DFT results

crystal & space group & system & method & remark & result & experimental value \\
\hline
Mg2NH & R-3m & - & DFT-HSE06 & doubtful: it includes the strain energy of another functional's geometry & formation energy -0.5 eV/atom & - \\
TaRu5 & Amm2 & - & DFT-HSE06 & - & density of states within about 0.4 eV of the Fermi level 0.764 states/eV per atom & - \\
wurtzite CdS & P63mc & - & DFT-r2SCAN & without LO-TO splitting & highest zone-center phonon frequency 297 cm-1 & CdS (F-43m): highest zone-centre phonon 246 cm⁻¹ (film, 4.1 nm, 100 K, in situ resonant Raman) \\
CsLaPbF6 & P3 & - & DFT-HSE06 & - & formation energy -3.4 eV/atom & - \\
Ti-Pd-Sn compound Ti$_6$PdSn$_2$ & P$\bar{6}$2m, No. 189 & - & r2SCAN+SOC & - & volume 18 Å³/atom & - \\
SrNiAuCd & R3m & on the lattice of SrNiAuZn & DFT-PBEsol & - & lowest optical phonon at the zone centre (negative if imaginary) 80.86 cm⁻¹ & - \\
SbS$_2$ & C2/m, No. 12 & ε$_{biax}$ = +1% in the (001) plane & optB86b-vdW & - & energy relative to the unstrained cell 1.176 meV/atom; mean in-plane stress, positive in tension 0.848 GPa & - \\
Ti$_4$C$_3$N & Pm$\bar{3}$m, No. 221 & - & MS2 & - & formation energy -1.2 eV/atom & - \\
CdPb$_3$S$_2$Se$_2$ & Pmm2, No. 25 & - & DFT-PBEsol & without LO-TO splitting & highest zone-center phonon frequency 199 cm-1 & - \\
zirconium nickel silicide (ZrNi$_2$Si$_2$) & Fmmm, No. 69 & - & DFT-HSE06 & - & volume 14 Å³/atom & ZrNi2Si2 (I4/mmm): volume 13.61 Å³/atom (diffraction) \\
Ti$_3$S$_3$Se$_2$Te & P3m1, No. 156 & - & r2SCAN+rVV10 & - & calculated band gap 0.0 eV & - \\
ruthenium sulfide (RuS$_2$) & P4$_2$/mnm, No. 136 & - & HSE12s & - & volume 17 Å³/atom & RuS2 (Pa-3): volume 14.72 Å³/atom (diffraction) \\